DFT results

NiCl2 in P-3m1 by HSE06+D3 => theoretical min. direct gap 4.36 eV, crystallographic density Dx 3.67 g/cc, ΔE vs. competing phases -440 meV atom⁻¹ [experiment: NiCl2 (R-3m): band gap 4.7 eV; NiCl2 (hexagonal, R-3m): density 3.51 g/cm³]
Sr3CaHf4O12 in Pm by HSE => theoretical min. direct gap 5.91 eV, crystallographic density Dx 7.47 g/cc, ΔE vs. competing phases 7 meV atom⁻¹
Sc2SnSe4 in Pnma by r2SCAN+rVV10 => theoretical min. direct gap 0.74 eV
HfS5Y2 in Pnma by HSE => theoretical min. direct gap 2.03 eV
AsRhSe in Pbca by HSE => theoretical min. direct gap 1.55 eV
AcNaS2 in R-3m by HSE => theoretical min. direct gap 3.96 eV, theoretical band gap with SOC 3.59 eV
ScHfIrPtSb2 in Pmm2 by r2SCAN+rVV10 => theoretical min. direct gap 0.86 eV
O8WZnZr2 in P-1 by HSE => theoretical min. direct gap 4.35 eV
HfInO6Ta in P4_2nm by r²SCAN => theoretical min. direct gap 3.42 eV
AsO13Pb4Sn2Ta in P2_1 by HSE => theoretical min. direct gap 2.58 eV
Be3N10Si5Zn2 in Pc by HSE => theoretical min. direct gap 6.53 eV
Ga4PbS4 in Pa-3 by HSEsol => theoretical min. direct gap 2.35 eV, theoretical band gap with SOC 2.20 eV, crystallographic density Dx 5.10 g/cc, ΔE vs. competing phases 52 meV atom⁻¹
Ga4MnS8Zn in P-4 by HSE => theoretical min. direct gap 3.43 eV, theoretical band gap with SOC 3.42 eV
magnesium metaniobate in P4_2/mnm by HSE => theoretical min. direct gap 3.62 eV, theoretical band gap with SOC 3.58 eV [experiment: MgNb2O6 (Pbcn): optical gap 4.2 eV (single crystal, 15 K, optical absorption edge)]
O6Rb2SeW in Pnma by HSE => theoretical min. direct gap 4.70 eV, theoretical band gap with SOC 4.58 eV, crystallographic density Dx 4.89 g/cc, ΔE vs. competing phases -4 meV atom⁻¹
GaP2Rb in P2_1 by HSE => theoretical min. direct gap 2.64 eV
AgMg2S4Sc in Cmmm by HSE => theoretical min. direct gap 2.79 eV, theoretical band gap with SOC 2.66 eV
strontium metaborate in Pbcn by HSE => theoretical min. direct gap 7.04 eV
Sb2Se2Te in Pnma by HSE => theoretical min. direct gap 1.10 eV
O20Sb4Si4SrTl2 in Pc by HSE => theoretical min. direct gap 4.54 eV
BaK2NiO3 in P4/mmm by r2SCAN+U => theoretical min. direct gap 1.25 eV
GePS in Pnna by HSE => theoretical min. direct gap 2.75 eV
GaO6RuY2 in P2_1/c by HSE => theoretical min. direct gap 2.04 eV
O9Ta2Zr2 in P2/m by HSE => theoretical min. direct gap 4.96 eV, theoretical band gap with SOC 4.19 eV